First-principles data

## α-gallium orthophosphate (P3_121)
GGA-PBE results
a-axis lattice constant: 5.010 Å
unit-cell parameter c: 11.26 Å
calculated density: 3.353 g/cm³
avg. NN distance r_NN: 1.596 Å
shortest bond length from P to its first coordination sphere: 1.547 Å
longest center-to-vertex distance in the P coordination polyhedron: 1.547 Å
lab value: a = 4.874, c = 11.033 Å (α-quartz structure, 173 K, diffraction), density 3.57 g/cm³ (α-quartz homeotype, single crystal, 298 K)

## GeBi4Te7 (P-3m1), +1% (0001) biaxial strain
rev-vdW-DF2 results
a-axis lattice constant: 4.432 Å
unit-cell parameter c: 23.68 Å
calculated density: 7.430 g/cm³
avg. NN distance r_NN: 3.091 Å
shortest bond length from Ge to its first coordination sphere: 3.035 Å
longest center-to-vertex distance in the Ge coordination polyhedron: 3.035 Å
lab value: unstrained GeBi4Te7 (P-3m1): a = 4.348, c = 23.92 Å; unstrained GeBi4Te7 (hexagonal, P-3m1): density 7.61 g/cm³

## IrPtGeSi (Pm), -0.5% (010) biaxial strain
GGA-PBE results
a-axis lattice constant: 5.541 Å
b lattice parameter: 3.656 Å
unit-cell parameter c: 6.142 Å
calculated density: 13.03 g/cm³
avg. NN distance r_NN: 2.453 Å
shortest bond length from Ge to its first coordination sphere: 2.474 Å

## ordered In0.75Ga0.25Sb (P-43m)
GGA-PBEsol results
a-axis lattice constant: 6.420 Å
calculated density: 5.657 g/cm³
avg. NN distance r_NN: 2.731 Å

## ordered Sn0.5Ge0.5O (P4/nmm), +4.5% (001) biaxial strain
rev-vdW-DF2 results
a-axis lattice constant: 3.896 Å
unit-cell parameter c: 8.970 Å
calculated density: 5.447 g/cm³
avg. NN distance r_NN: 2.209 Å
shortest bond length from O to its first coordination sphere: 2.157 Å
longest center-to-vertex distance in the O coordination polyhedron: 2.262 Å

## dicobalt silicide (P6_3/mmc), external pressure of 6 GPa
r²SCAN results
a-axis lattice constant: 3.826 Å
unit-cell parameter c: 4.789 Å
calculated density: 7.985 g/cm³
avg. NN distance r_NN: 2.271 Å
lab value: Co2Si (orthorhombic, Pnma) at ambient pressure: density 7.43 g/cm³

## tetragonal PbTiO3 (P4mm), +0.8% uniaxial strain along [110]
GGA-PBEsol results
a-axis lattice constant: 3.893 Å
unit-cell parameter c: 4.139 Å
calculated density: 8.021 g/cm³
avg. NN distance r_NN: 2.004 Å
shortest bond length from O to its first coordination sphere: 1.780 Å
longest center-to-vertex distance in the O coordination polyhedron: 1.973 Å
lab value: unstrained PbTiO3 (P4mm): density 7.94 g/cm³; unstrained PbTiO3 (tetragonal, P4mm): a = 3.905, c = 4.152 Å (298 K)

## C14 HfOs2
r²SCAN results
a-axis lattice constant: 5.176 Å
unit-cell parameter c: 8.538 Å
calculated density: 18.74 g/cm³
avg. NN distance r_NN: 2.694 Å
shortest bond length from Hf to its first coordination sphere: 3.023 Å
longest center-to-vertex distance in the Hf coordination polyhedron: 3.202 Å
lab value: a = 5.2, c = 8.492 Å (MgZn2 type (C14))

## gallium(III) phosphide (R-3m), external pressure of 12 GPa
DFT-LDA results
a-axis lattice constant: 3.654 Å
unit-cell parameter c: 18.28 Å
calculated density: 4.748 g/cm³
avg. NN distance r_NN: 2.199 Å
lab value: GaP (F-43m) at ambient pressure: density 4.125 g/cm³ (polycrystal, bulk density)

## ordered Sn0.375Ge0.375Si0.25 (P3m1), external pressure of 3 GPa
GGA-PBE results
a-axis lattice constant: 4.147 Å
unit-cell parameter c: 13.88 Å
calculated density: 5.062 g/cm³
avg. NN distance r_NN: 2.518 Å
shortest bond length from Sn to its first coordination sphere: 2.582 Å
longest center-to-vertex distance in the Sn coordination polyhedron: 2.782 Å

## ReSSe (P-6m2)
PBE+D3(BJ) results
a-axis lattice constant: 3.157 Å
unit-cell parameter c: 12.38 Å
calculated density: 9.239 g/cm³
avg. NN distance r_NN: 2.466 Å

## hexagonal Mg2Ni, +1.2% (11-20) biaxial strain
GGA-PBE results
a-axis lattice constant: 5.235 Å
unit-cell parameter c: 13.36 Å
calculated density: 3.407 g/cm³
avg. NN distance r_NN: 2.652 Å
shortest bond length from Mg to its first coordination sphere: 2.665 Å
longest center-to-vertex distance in the Mg coordination polyhedron: 3.441 Å
lab value: unstrained Mg2Ni (Mg2Ni type, P6222): density 3.46 g/cm³; unstrained Mg2Ni (hexagonal, P6222): a = 5.212, c = 13.247 Å

## ordered EuHf0.5Zr0.5O3 (Fm-3m)
PBE+U results
a-axis lattice constant: 8.311 Å

## TiCoSi (P-62m), uniaxially strained by +0.75% along [0001]
GGA-PBEsol results
a-axis lattice constant: 5.951 Å
unit-cell parameter c: 3.712 Å
calculated density: 5.901 g/cm³
avg. NN distance r_NN: 2.394 Å
shortest bond length from Si to its first coordination sphere: 2.304 Å
longest center-to-vertex distance in the Si coordination polyhedron: 2.595 Å

## PbCdSSe (Pmm2)
r²SCAN results
a-axis lattice constant: 4.342 Å
b lattice parameter: 4.560 Å
unit-cell parameter c: 6.487 Å
calculated density: 5.568 g/cm³
avg. NN distance r_NN: 2.669 Å

## indium disilicate (C2/m), external pressure of 5 GPa
GGA-PBE results
a-axis lattice constant: 6.659 Å
b lattice parameter: 8.635 Å
unit-cell parameter c: 4.715 Å
calculated density: 4.991 g/cm³
avg. NN distance r_NN: 1.721 Å
mean distance d_avg of the 4 nearest atoms from the Si site: 1.634 Å
lab value: In2Si2O7 (C2/m): a = 6.626, b = 8.604, c = 4.707 Å (single crystal, 300 K, single-crystal X-ray diffraction, on the paper's own axes); In2Si2O7 (C2/m) at ambient pressure: density 5112 kg/m³, or 5.112 g/cm³

## ordered InAs0.5P0.5 (P-4m2), uniaxially strained by -1% along [001]
GGA-PBE results
a-axis lattice constant: 4.309 Å
unit-cell parameter c: 6.016 Å
calculated density: 4.987 g/cm³
avg. NN distance r_NN: 2.613 Å
shortest bond length from P to its first coordination sphere: 2.598 Å
longest center-to-vertex distance in the P coordination polyhedron: 2.598 Å

## RbVMnO6 (Imma)
DFT-LDA results
a-axis lattice constant: 6.734 Å
b lattice parameter: 6.904 Å
unit-cell parameter c: 9.638 Å
calculated density: 4.259 g/cm³
avg. NN distance r_NN: 1.927 Å

## Mg2CdO3 (C2/m), -1.5% biaxial strain in the (100) plane
GGA-PBEsol results
a-axis lattice constant: 13.75 Å
b lattice parameter: 3.049 Å
unit-cell parameter c: 6.168 Å
calculated density: 5.518 g/cm³
avg. NN distance r_NN: 2.118 Å
shortest bond length from Cd to its first coordination sphere: 2.263 Å

## monoclinic BaBiO3 (C2/m), -2.4% biaxial strain in the (010) plane
r²SCAN results
a-axis lattice constant: 10.39 Å
b lattice parameter: 6.278 Å
unit-cell parameter c: 6.065 Å
calculated density: 8.111 g/cm³
avg. NN distance r_NN: 2.229 Å
shortest bond length from O to its first coordination sphere: 2.093 Å
lab value: BaBiO3 (perovskite, C2/m): a = 4.354 Å (pseudo-cubic cell parameter of monoclinic crystal, powder x-ray diffraction, on the paper's own axes); unstrained BaBiO3 (orthorhombic): density 7.88 g/cm³

## K4InTaCl12 (R-3m)
GGA-PBEsol results
a-axis lattice constant: 7.044 Å
unit-cell parameter c: 35.19 Å
calculated density: 2.891 g/cm³
avg. NN distance r_NN: 2.589 Å
shortest bond length from Ta to its first coordination sphere: 2.356 Å
longest center-to-vertex distance in the Ta coordination polyhedron: 2.356 Å

## TiPdSi2 (Pmc2_1)
GGA-PBEsol results
a-axis lattice constant: 3.729 Å
b lattice parameter: 4.757 Å
unit-cell parameter c: 6.524 Å
calculated density: 6.040 g/cm³
avg. NN distance r_NN: 2.440 Å
shortest bond length from Ti to its first coordination sphere: 2.446 Å

## Zr2TiN2O (I4/mmm)
GGA-PBEsol results
a-axis lattice constant: 3.174 Å
unit-cell parameter c: 13.24 Å
calculated density: 6.827 g/cm³
avg. NN distance r_NN: 2.174 Å

## InAlO3 (R3c), -1% (0001) biaxial strain
GGA-PBEsol results
a-axis lattice constant: 5.099 Å
unit-cell parameter c: 13.44 Å
calculated density: 6.250 g/cm³
avg. NN distance r_NN: 1.925 Å
shortest bond length from In to its first coordination sphere: 2.094 Å
longest center-to-vertex distance in the In coordination polyhedron: 2.276 Å

## ordered ZnS0.5Se0.5 (P6_3mc), +3% (0001) biaxial strain
GGA-PBE results
a-axis lattice constant: 4.068 Å
unit-cell parameter c: 12.73 Å
calculated density: 4.401 g/cm³
avg. NN distance r_NN: 2.414 Å
shortest bond length from S to its first coordination sphere: 2.359 Å
longest center-to-vertex distance in the S coordination polyhedron: 2.447 Å

## PbSi3C2Ge2 (P3m1), external pressure of 2 GPa
rev-vdW-DF2 results
a-axis lattice constant: 3.171 Å
unit-cell parameter c: 14.88 Å
calculated density: 5.907 g/cm³
avg. NN distance r_NN: 2.155 Å
shortest bond length from Pb to its first coordination sphere: 2.441 Å
longest center-to-vertex distance in the Pb coordination polyhedron: 2.441 Å

## In2GaSb3 (Pm), uniaxially strained by -1.5% along [001]
GGA-PBE results
a-axis lattice constant: 7.990 Å
b lattice parameter: 4.612 Å
unit-cell parameter c: 11.08 Å
calculated density: 5.404 g/cm³
avg. NN distance r_NN: 2.762 Å
shortest bond length from In to its first coordination sphere: 2.821 Å

## antifluorite diiridium phosphide
GGA-PBEsol results
a-axis lattice constant: 5.540 Å
calculated density: 16.23 g/cm³
avg. NN distance r_NN: 2.399 Å
lab value: a = 5.543 Å (C1, powder, X-ray diffraction), density 16.163 g/cm³ (x-ray)

## AuAg9In2 (Cmmm), external pressure of 6 GPa
r²SCAN results
a-axis lattice constant: 5.736 Å
b lattice parameter: 17.37 Å
unit-cell parameter c: 4.128 Å
calculated density: 11.28 g/cm³
avg. NN distance r_NN: 2.860 Å
shortest bond length from In to its first coordination sphere: 2.868 Å

## InGaNAs (R3m), -1.2% (0001) biaxial strain
GGA-PBE results
a-axis lattice constant: 3.669 Å
unit-cell parameter c: 20.06 Å
calculated density: 5.827 g/cm³
avg. NN distance r_NN: 2.271 Å
shortest bond length from As to its first coordination sphere: 2.553 Å
longest center-to-vertex distance in the As coordination polyhedron: 2.577 Å

## LaNi3Pb2 (P6/mmm), external pressure of 1.5 GPa
GGA-PBE results
a-axis lattice constant: 5.811 Å
unit-cell parameter c: 4.097 Å
calculated density: 10.11 g/cm³
avg. NN distance r_NN: 2.766 Å
shortest bond length from Pb to its first coordination sphere: 2.648 Å
longest center-to-vertex distance in the Pb coordination polyhedron: 2.648 Å

## PbSnO2 (P4mm), uniaxially strained by +1% along [110]
rev-vdW-DF2 results
a-axis lattice constant: 3.940 Å
unit-cell parameter c: 4.909 Å
calculated density: 7.798 g/cm³
avg. NN distance r_NN: 2.264 Å
shortest bond length from Sn to its first coordination sphere: 2.230 Å
longest center-to-vertex distance in the Sn coordination polyhedron: 2.230 Å